First-principles data

formula	symmetry	case	functional	remark	result	measured
Ge	-	-	DFT (LDA)	-	modulus of rigidity (Hill average) 55.04 GPa; VRH Young's modulus 131.9 GPa; elastic constant C11 127.6 GPa; elastic constant C12 45.28 GPa; elastic constant C44 66.87 GPa	shear modulus 54.5 GPa (isotropic aggregate from single-crystal elastic constants), Young's modulus 130 GPa, C11 124 GPa (diamond, 298 K, ultrasound), C12 48.8 GPa (single crystal, 298 K), C44 66.7 GPa (300 K)
CoFeMnNi₉	Amm2	-	PET-OMat-S (machine-learned potential)	-	modulus of rigidity (Hill average) 91.83 GPa; VRH Young's modulus 234.9 GPa; isotropic Poisson ratio (VRH) 0.279; speed of sound (longitudinal, polycrystalline) 5.856 km/s; isotropic aggregate V_S 3.241 km/s; θ_D from the mean sound velocity 482.7 K	-
CO₄Sn	Cc	-	SevenNet-l3i5 (machine-learned potential)	-	modulus of rigidity (Hill average) 17.35 GPa; VRH Young's modulus 45.56 GPa; isotropic Poisson ratio (VRH) 0.313; speed of sound (longitudinal, polycrystalline) 3.887 km/s; isotropic aggregate V_S 2.028 km/s; θ_D from the mean sound velocity 289.0 K	-
Mo	-	-	SevenNet-0 (machine-learned potential)	-	modulus of rigidity (Hill average) 15.99 GPa; VRH Young's modulus 46.98 GPa; elastic constant C11 321.0 GPa; elastic constant C12 217.4 GPa; elastic constant C44 5.20 GPa; isotropic Poisson ratio (VRH) 0.469	shear modulus 125.6 GPa, Young's modulus 330 GPa (bcc), C11 450 GPa (bcc), C12 172 GPa (cubic, single crystal, 298 K, adiabatic), C44 110 GPa (bcc), Poisson's ratio 0.293 (fiber)
AlCu2InO4	P-3m1	on the lattice of ScCu2InO4	r²SCAN+D3(BJ)	-	modulus of rigidity (Hill average) 39.79 GPa; VRH Young's modulus 105.7 GPa; elastic constant C11 126.8 GPa; elastic constant C12 65.80 GPa; elastic constant C13 70.07 GPa	-
Co₂Mn₃PtSb₃	P3m1	-	PET-OMat-S (machine-learned potential)	-	modulus of rigidity (Hill average) 42.70 GPa; VRH Young's modulus 113.9 GPa; elastic constant C11 166.8 GPa; elastic constant C12 87.88 GPa; elastic constant C13 84.88 GPa; elastic constant C33 180.2 GPa	-
Os₄Sb₁₂Y	Im3̄	-	PET-OMAD-S (machine-learned potential)	-	modulus of rigidity (Hill average) 43.97 GPa; VRH Young's modulus 114.6 GPa; elastic constant C11 186.7 GPa; elastic constant C12 51.96 GPa; elastic constant C44 32.82 GPa; isotropic Poisson ratio (VRH) 0.303	-
InGaSeTe	R3m	-	PBE+D3(BJ)	doubtful	modulus of rigidity (Hill average) 16.55 GPa; VRH Young's modulus 41.16 GPa; elastic constant C11 63.88 GPa; elastic constant C12 18.31 GPa; elastic constant C13 12.61 GPa; elastic constant C33 36.27 GPa	-
Cd3Be3SSe5	P3m1	-	PET-OMAD-S (machine-learned potential)	-	modulus of rigidity (Hill average) 23.73 GPa; VRH Young's modulus 63.01 GPa; elastic constant C11 85.90 GPa; elastic constant C12 42.05 GPa; elastic constant C13 40.00 GPa; elastic constant C33 144.5 GPa	-
AsGa	-	-	GFN1-xTB (tight binding)	-	modulus of rigidity (Hill average) 28.88 GPa; VRH Young's modulus 73.93 GPa; elastic constant C11 83.31 GPa; elastic constant C12 42.30 GPa; elastic constant C44 36.34 GPa; isotropic Poisson ratio (VRH) 0.280	shear modulus 47 GPa (polycrystal, 298 K), Young's modulus 117 GPa, C11 118.8 GPa (single crystal, 300 K), C12 53.8 GPa (cubic, single crystal), C44 59.4 GPa (zinc blende), Poisson's ratio 0.29 (sphalerite)
ordered Cd₀.₅Zn₀.₅S	P3m1	-	PBE+D3(BJ)	-	modulus of rigidity (Hill average) 23.25 GPa; VRH Young's modulus 62.74 GPa; elastic constant C11 96.97 GPa; elastic constant C12 55.62 GPa; elastic constant C13 48.86 GPa	-
Nb2WIrO8	Cmm2	-	PET-OMat-S (machine-learned potential)	-	modulus of rigidity (Hill average) 82.09 GPa; VRH Young's modulus 218.8 GPa	-
fluorite-type O₂Sn	-	-	PET-OMat-S (machine-learned potential)	-	modulus of rigidity (Hill average) 44.00 GPa; VRH Young's modulus 121.8 GPa; elastic constant C11 433.6 GPa; elastic constant C12 45.91 GPa; elastic constant C44 4.67 GPa	O2Sn (P42/mnm): shear modulus 101.7 GPa, Young's modulus 263 GPa (298 K)
CsCl-type InRh	Pm3̄m	on the lattice of ZrRh	PET-MAD-S 1.6 (machine-learned potential)	-	modulus of rigidity (Hill average) 34.80 GPa; VRH Young's modulus 93.65 GPa; elastic constant C11 126.2 GPa; elastic constant C12 88.52 GPa; elastic constant C44 52.42 GPa; isotropic Poisson ratio (VRH) 0.346	-
MgZnO2	Cm	-	MACE-MPA-0+D3(BJ) (machine-learned potential)	-	modulus of rigidity (Hill average) 42.24 GPa; VRH Young's modulus 114.6 GPa	-
rock-salt InN	Fm-3m	-	DFT-PBEsol	-	modulus of rigidity (Hill average) 105.8 GPa; VRH Young's modulus 265.9 GPa; elastic constant C11 291.9 GPa; elastic constant C12 126.6 GPa; elastic constant C44 124.8 GPa; isotropic Poisson ratio (VRH) 0.256	-
hexagonal CdTe	-	-	DFT (r2SCAN)	-	modulus of rigidity (Hill average) 13.67 GPa; VRH Young's modulus 36.82 GPa; elastic constant C11 59.28 GPa; elastic constant C12 33.13 GPa; elastic constant C13 26.70 GPa	CdTe (F-43m): shear modulus 14 GPa (polycrystal, 298 K); CdTe (zincblende, F-43m): Young's modulus 37 GPa
ordered LuGa₀.₅Al₀.₅O₃	Cm	-	MACE-MPA-0 (machine-learned potential)	-	modulus of rigidity (Hill average) 58.82 GPa; VRH Young's modulus 152.6 GPa	-
RuCoPtNi	Pmmm	-	PET-OMat-S (machine-learned potential)	-	modulus of rigidity (Hill average) 102.5 GPa; VRH Young's modulus 264.3 GPa; isotropic Poisson ratio (VRH) 0.289; speed of sound (longitudinal, polycrystalline) 5.088 km/s; isotropic aggregate V_S 2.771 km/s; θ_D from the mean sound velocity 392.7 K	-
α-quartz O₂Si	-	-	DFT (r2SCAN)	-	modulus of rigidity (Hill average) 43.80 GPa; VRH Young's modulus 94.92 GPa; elastic constant C11 85.79 GPa; elastic constant C12 8.86 GPa; elastic constant C13 12.12 GPa	shear modulus 45 GPa (quartz, isotropic polycrystalline average), Young's modulus 76 GPa (quartz, single crystal, whisker, tensile along whisker axis), C11 86.8 GPa (experiment quoted from Kushibiki et al.), C12 6.7 GPa (α (trigonal), single crystal, 298 K), C13 11.91 GPa (quartz, single crystal, constant electric field)
CGaSc₃	Pm3̄m	-	RPBE	-	modulus of rigidity (Hill average) 82.40 GPa; VRH Young's modulus 191.2 GPa; elastic constant C11 212.1 GPa; elastic constant C12 34.56 GPa; elastic constant C44 78.42 GPa; isotropic Poisson ratio (VRH) 0.160	-
Nb₂P₃Ta	Cm	-	PET-MAD-S 1.6 (machine-learned potential)	-	modulus of rigidity (Hill average) 113.9 GPa; VRH Young's modulus 280.2 GPa; isotropic Poisson ratio (VRH) 0.230; speed of sound (longitudinal, polycrystalline) 6.370 km/s; isotropic aggregate V_S 3.773 km/s; θ_D from the mean sound velocity 494.8 K	-
rock salt CrN	-	-	MACE-MPA-0 (machine-learned potential)	not the ground state	modulus of rigidity (Hill average) 37.51 GPa; VRH Young's modulus 103.6 GPa; elastic constant C11 319.9 GPa; elastic constant C12 58.06 GPa; elastic constant C44 10.37 GPa; isotropic Poisson ratio (VRH) 0.381	Young's modulus 400 GPa (B1-NaCl); CrN (Fm-3m): C11 540 GPa (film, X-ray diffraction strain analysis of a polycrystalline coating), Poisson's ratio 0.22 (film)
TiNiSi	P-62m	-	SevenNet-0 (machine-learned potential)	-	modulus of rigidity (Hill average) 65.59 GPa; VRH Young's modulus 175.4 GPa; elastic constant C11 250.0 GPa; elastic constant C12 126.7 GPa; elastic constant C13 151.9 GPa; elastic constant C33 255.4 GPa	-
MnO₃Sr	Pm3̄m	-	DFT-PBEsol	not the ground state	modulus of rigidity (Hill average) 113.8 GPa; VRH Young's modulus 283.8 GPa; elastic constant C11 327.9 GPa; elastic constant C12 115.8 GPa; elastic constant C44 119.4 GPa; largest local magnetic moment (spin contribution) 2.603 μB	ordered moment 2.6 μB (cubic, for Mn, 77 K)
Cr₂FeS₂Se₂	C2/m	-	MACE-MPA-0 (machine-learned potential)	-	modulus of rigidity (Hill average) 33.21 GPa; VRH Young's modulus 81.18 GPa	-
KSnAs	P63mc	-	PET-OMAD-S+D3(BJ) (machine-learned potential)	-	modulus of rigidity (Hill average) 18.62 GPa; VRH Young's modulus 46.73 GPa; elastic constant C11 57.01 GPa; elastic constant C12 20.96 GPa; elastic constant C13 21.27 GPa; elastic constant C33 45.98 GPa	-
Ba2ZrSnO6	P4/mmm	-	MACE-MPA-0 (machine-learned potential)	-	modulus of rigidity (Hill average) 82.24 GPa; VRH Young's modulus 206.5 GPa; isotropic Poisson ratio (VRH) 0.255; speed of sound (longitudinal, polycrystalline) 6.250 km/s; isotropic aggregate V_S 3.583 km/s; θ_D from the mean sound velocity 480.0 K	-
B2 LiMg	Pm3̄m	-	PET-MAD-S 1.6 (machine-learned potential)	-	modulus of rigidity (Hill average) 15.14 GPa; VRH Young's modulus 38.15 GPa; elastic constant C11 34.65 GPa; elastic constant C12 22.43 GPa; elastic constant C44 27.32 GPa; isotropic Poisson ratio (VRH) 0.260	-
zinc blende OZn	-	-	DFT-PBE	-	modulus of rigidity (Hill average) 40.60 GPa; VRH Young's modulus 110.3 GPa; elastic constant C11 157.2 GPa; elastic constant C12 116.9 GPa; elastic constant C44 64.65 GPa	OZn (wurtzite, P63mc): shear modulus 46 GPa (Voigt average from measured single-crystal stiffnesses), Young's modulus 126 GPa (Voigt average from measured single-crystal stiffnesses)
CdO	P6₃/mmc	-	PET-OMAD-S (machine-learned potential)	-	modulus of rigidity (Hill average) 25.46 GPa; VRH Young's modulus 71.82 GPa; elastic constant C11 177.0 GPa; elastic constant C12 105.1 GPa; elastic constant C13 94.03 GPa; elastic constant C33 275.4 GPa	-
Ba2TiRuO6	Fm-3m	-	MACE-MPA-0 (machine-learned potential)	-	modulus of rigidity (Hill average) 85.24 GPa; VRH Young's modulus 218.7 GPa; isotropic Poisson ratio (VRH) 0.283; speed of sound (longitudinal, polycrystalline) 6.574 km/s; isotropic aggregate V_S 3.617 km/s; θ_D from the mean sound velocity 507.3 K	-